Computed values

Q: What does LDA give for In3Sn (Cmmm, no. 65) (-1.5% biaxial strain in the (010) plane)?
A: The electronic density of states near the Fermi level (within about 0.2 eV) is 0.414 states/eV per atom, the average vF is 10.48 10⁵ m/s and the mean in-plane stress σ∥ (positive = tensile) is -1.386 GPa.

Q: What does r2SCAN give for rutile-type calcium dibromide (at 1 GPa)?
A: The a-axis length is 6.737 Å, the unit-cell parameter c is 4.327 Å, the calculated density is 3.381 g/cm^3, the average distance from each atom to its closest neighbor is 2.870 Å, the smallest first-neighbour distance of calcium is 2.870 Å and the maximum first-shell Ca–neighbour separation r_max is 2.875 Å.
Experiment gives CaBr2 (rhombic, Pnnm) at ambient pressure a density of 3.38 g/cm³.

Task: estimate the PBEsol result for Ti2PtZn (P4/mmm).
Answer: a-axis length 3.199 Å, unit-cell parameter c 5.902 Å, calculated density 9.793 g/cm^3 and average distance from each atom to its closest neighbor 2.699 Å

Q: What does LDA give for Hg3S2Se (P3m1)?
A: The vL (polycrystal) is 3.203 km s⁻¹, the transverse elastic wave velocity in the polycrystal is 1.169 km s⁻¹ and the elastic Debye temperature θD is 133.5 K.

Task: estimate the PBEsol result for a two-dimensional structure of molybdenum(IV) selenide (+3% biaxial strain in its plane).
Answer: CBM depth below vacuum 4.23 eV

Q: What does PBE give for Ru11Pt (Pmm2, no. 25)?
A: The V/N is 13.9 Å3/atom.

Q: What does PBEsol give for C14 SrMg2 (P63/mmc, no. 194)?
A: The ΔHf is -0.11 eV per atom.
Experiment gives it a formation enthalpy of -21.3 kJ/mol, or -0.0737 eV/atom (MgZn2 type (C14), 298 K).

Q: What does PET-OMat-S (machine-learned potential) give for monoclinic manganese(II) metavanadate (-3% biaxial strain in the (010) plane, other dimensions held)?
A: The strain energy Es is 12.42 meV atom⁻¹ and the mean in-plane stress σ∥ (positive = tensile) is -6.399 GPa.

Q: What does optB88-vdW give for TaTiRu2Rh2Co2 (Pmmm, no. 47) (-1.2% biaxial strain in the (001) plane)?
A: The electronic density of states near the Fermi level (within about 0.2 eV) is 1.024 states/eV per atom.

Q: What does HSE06@PBE give for MgHgSe2 (R3m)?
A: The theoretical direct gap Eg,dir is 1.152 eV.

Task: estimate the PBE result for zinc-blende GaN (F-43m) (remark: without LO-TO splitting).
Answer: highest Γ-point phonon frequency 517 1/cm
Experimentally, it has a highest zone-centre phonon of 552 cm⁻¹.

Q: What does PBEsol give for ScCu2InO4 (C2/m, no. 12)?
A: The ΔHf is -1.75 eV per atom.

Q: What does PET-OMAD-S (machine-learned potential) give for TaGe (F-43m) (remark: without LO-TO splitting)?
A: The highest Γ-point phonon frequency is 245 1/cm.

Task: estimate the LDA result for CdZnTe2 (R3m) (-2% biaxial strain in the (0001) plane).
Answer: theoretical direct gap Eg,dir 0.766 eV

Task: estimate the LDA result for MoTi2Se6 (C2/m) (on the lattice of MoSn2Se6).
Answer: electronic density of states near the Fermi level (within about 0.2 eV) 0.599 states/eV per atom, spin polarization near the Fermi level 59.80 % and maximum spin magnetic moment on a single atom 1.581 μ_B

Q: What does GW (G₀W₀@PBE) give for cubic SrTiO3 (Pm-3m) (+1% biaxial strain in the (001) plane, other dimensions held)?
A: The theoretical direct gap Eg,dir is 3.501 eV.
In the lab, unstrained SrTiO3 (Pm-3m) shows a smallest direct gap of 3.85 eV (spectroscopic ellipsometry at room temperature).

Q: What does PET-MAD-S 1.6+D3(BJ) (machine-learned potential) give for Y2ScInN4 (C2/m) (-1.2% uniaxial strain along [001])?
A: The strain energy Es is 1.635 meV atom⁻¹ and the uniaxial normal stress (compression negative) is -3.323 GPa.

Q: What does PBE give for ordered AlP0.875As0.125 (Cm, no. 8)?
A: The hole conductivity effective mass (directional harmonic mean) is 0.329 m0, the G_VRH is 46.24 GPa, the Hill-averaged Young's modulus is 116.5 GPa, the νH is 0.260 and the empirical-model Hv is 6.982 GPa.

Task: estimate the MACE-MPA-0 (machine-learned potential) result for Pb2TiTaO6 (P4/mmm, no. 123).
Answer: ΔHf -2.36 eV per atom

Q: What does HSE06@PBE give for Ca2MgH4Sb2O10 (P-1, no. 2) (on the lattice of Ca2MgH4P2O10)?
A: The theoretical band-gap energy is 4.54 eV.

Q: What does PBE give for RuCuZn4 (P6/mmm) (on the lattice of NiCuZn4)?
A: The electronic density of states near the Fermi level (within about 0.2 eV) is 0.422 states/eV per atom.

Q: What does CHGNet 0.3.0 (machine-learned potential) give for In2MnFeO6 (P-6m2, no. 187) (remark: without LO-TO splitting)?
A: The highest Γ-point phonon frequency is 521 1/cm.

Task: estimate the SevenNet-0 (machine-learned potential) result for Hf3Ni2Si3 (Cmcm, no. 63) (+1.6% biaxial strain in the (010) plane).
Answer: strain energy Es 3.097 meV atom⁻¹ and mean in-plane stress σ∥ (positive = tensile) 1.987 GPa

Q: What does PET-OMat-S (machine-learned potential) give for Ga4Al2P3As3 (Pm, no. 6)?
A: The bulk elastic modulus is 69 GPa.